Computed values

trigonal TaCo2Cu in P3m1, #156 by MACE-MPA-0 (machine-learned potential) => incompressibility 142 GPa
BiI3 in P-3 by LDA => electron effective mass 0.47 m_e
ilmenite-type lithium metaarsenate in R-3, #148 by PBEsol => volume per atom 9.6 Å³/atom [experimental value: volume 9.48 Å³/atom (diffraction)]
InGaTe2, 2D slab by HSEsol (remark: doubtful) => E_vac − E_VBM 5.87 eV